Calculated properties

crystal & symmetry & case & method & remark & result & expt. \\
\hline
Mn$_{6}$Co$_{5}$Ga & P3m1 & - & DFT (r2SCAN) & - & bulk modulus K 161 GPa & - \\
MnGeO$_{3}$ & Pnma & - & DFT (r2SCAN) & - & ΔE$_{f}$ -1.82 eV/atom & - \\
Ga2GeSe & I-42d & - & r2SCAN+rVV10 & - & G 36 GPa; Young's modulus 90 GPa & - \\
HoAlO$_{3}$ perovskite & - & - & r2SCAN+U & - & average volume per atom 10.1 Å³ per atom & volume = 10.16 Å³/atom (diffraction) \\
RbCu$_{2}$Br$_{3}$ & Cmcm & - & DD-r2SCANH with spin-orbit coupling & - & E$_{g}$^dir − E$_{g}$ (DD-r2SCANH) 0.00 eV & - \\
Ga$_{4}$GeSb$_{2}$Se (102) surface & I$\bar{4}$2m & - & DFT (r2SCAN) & - & VBM depth below vacuum 4.91 eV & - \\
AgMgF$_{3}$ & Imma & - & DFT (r2SCAN) & - & mass density 5.28 g/cm^3; energy of cohesion 4.22 eV/atom & - \\
Rb$_{2}$NaInF$_{6}$ & Fm$\bar{3}$m & - & DFT (r2SCAN) & - & average volume per atom 16.2 Å³ per atom & - \\
SiClF3 & Cmc21 & - & r2SCAN+rVV10 & - & average volume per atom 17.1 Å³ per atom & - \\
CaCu4Sn & F-43m & - & DFT (r2SCAN) & - & mass density 7.39 g/cm^3; energy above the convex hull of competing phases 46 meV per atom; energy of cohesion 3.69 eV/atom; density of states at the Fermi energy 0.03 per eV per atom & - \\
Ti$_{2}$MoCu & P4/mmm & - & DFT (r2SCAN) & - & average volume per atom 15.1 Å³ per atom & - \\
Ag$_{2}$MnF$_{6}$ & P$\bar{3}$ & - & r2SCAN+U & - & magnetic moment per atom 0.33 Bohr magnetons per atom & - \\
TiTaSi & Fddd & (100) surface & DFT (r2SCAN) & - & electron work function 4.30 eV & - \\
BaBe$_{2}$(PO$_{4}$)$_{2}$ & P$\bar{3}$m1 & - & AFQMC on cohesion (against r2SCAN) & - & auxiliary-field quantum Monte Carlo correction to the cohesive energy -0.08 eV/atom & - \\
Ti$_{2}$SnC MAX phase & P6$_{3}$/mmc & - & DFT (r2SCAN) & - & G 100 GPa; Young's modulus 245 GPa & shear modulus = 83.9 GPa, Young's modulus = 207.4 GPa \\
Sr$_{3}$Al$_{2}$O$_{6}$ & I4/mmm & - & the RPA on formation and cohesion (on r2SCAN's orbitals) & - & cohesive energy in the random-phase approximation 5.58 eV/atom; formation energy from exact exchange plus RPA correlation (EXX+RPA) -3.24 eV/atom & Sr3Al2O6 (Pa-3): formation enthalpy = -3544.7 kJ/mol (298 K) \\
scheelite-type BaMoO$_{4}$ & I4$_{1}$/a & - & evGW0 from r2SCAN & - & smallest direct gap from eigenvalue self-consistent GW0 6.96 eV & band gap = 4.43 eV (Urbach fit of absorption edge) \\
Ca$_{5}$(BO$_{3}$)$_{3}$Cl & C222$_{1}$ & - & PBE0 & - & ΔE$_{f}$ -2.96 eV/atom & - \\
As2Te5 & Fdd2 & - & diffusion Monte Carlo on cohesion (with LDA's fixed nodes) & - & E$_{coh}$ (DMC) 2.37 eV/atom & - \\
Li$_{3}$V$_{2}$Sb$_{4}$ (10$\bar{1}$0) surface & P6$_{3}$/mmc & - & DFT (r2SCAN) & - & surface energy σ 0.80 J m⁻² & - \\
LaCu (001) surface & Pnma & - & DFT (r2SCAN) & - & electron work function 2.74 eV & - \\
NbAsTe & Immm & - & r2SCAN+rVV10 & - & mass density 7.75 g/cm^3; energy above the convex hull of competing phases 67 meV per atom; energy of cohesion 4.65 eV/atom; density of states at the Fermi energy 0.47 per eV per atom & - \\
L21 Ni$_{2}$ZrIn & - & - & DFT (r2SCAN) & - & magnetic moment per atom 0.00 Bohr magnetons per atom & - \\
Ag2CdSiS4 & Pc & - & DFT (r2SCAN) & - & average volume per atom 22.3 Å³ per atom & - \\
enargite-type Cu$_{3}$PSe$_{4}$ & - & - & DFT (r2SCAN) & - & magnetic moment per atom 0.00 Bohr magnetons per atom & - \\
Dy$_{2}$Mo$_{2}$O$_{7}$ & Fd$\bar{3}$m & j: 0.25, double counting: following, bands: pbesol, kelvin: 600 & PBEsol+DMFT at 600 K with J = 0.25 eV, paramagnetic & 4f levels left out; 4f moments left out & PM-state E$_{gap}$ (DMFT) 0.0 eV; DFT+DMFT mass enhancement factor 2.36; electronic specific heat coefficient γ per formula unit from dynamical mean-field theory 59.9 mJ/(mol K²); maximum single-axis long-lived local moment of the paramagnetic phase from DMFT 1.18 μ_B; largest DMFT instantaneous on-site magnetic moment (z component) 1.86 μ_B & Dy2Mo2O7 (Fd-3m): band gap = 0.17 eV (single crystal, 10 K, optical conductivity) \\
RbSbTe2 & R-3m & - & AFQMC on cohesion (against r2SCAN+rVV10) & - & auxiliary-field quantum Monte Carlo correction to the cohesive energy -0.08 eV/atom & - \\
α-Si$_{3}$N$_{4}$ (11$\bar{2}$0) surface & - & - & r2SCAN+rVV10 & may be polar & surface energy σ 2.90 J m⁻² & Si3N4 (phase not stated): mean surface energy = 1.8 J/m² (clean powder) \\
Mn2YSi2 & I4/mmm & - & DFT (r2SCAN) & - & ΔE$_{f}$ -0.63 eV/atom & - \\
Y$_{2}$MoO$_{6}$ & P2$_{1}$2$_{1}$2$_{1}$ & - & hybrid DFT (HSE06) & - & computed band-gap energy 3.93 eV & - \\
orthoferrite SmFeO$_{3}$ & - & - & hybrid DFT (HSE06) & 4f levels left out & computed direct band gap 3.62 eV & optical gap = 2.06 eV \\
TiNb2C3 & P-3m1 & - & the RPA on formation and cohesion (on r2SCAN's orbitals) & from hcp Ti & formation energy from exact exchange plus RPA correlation (EXX+RPA) -0.77 eV/atom & - \\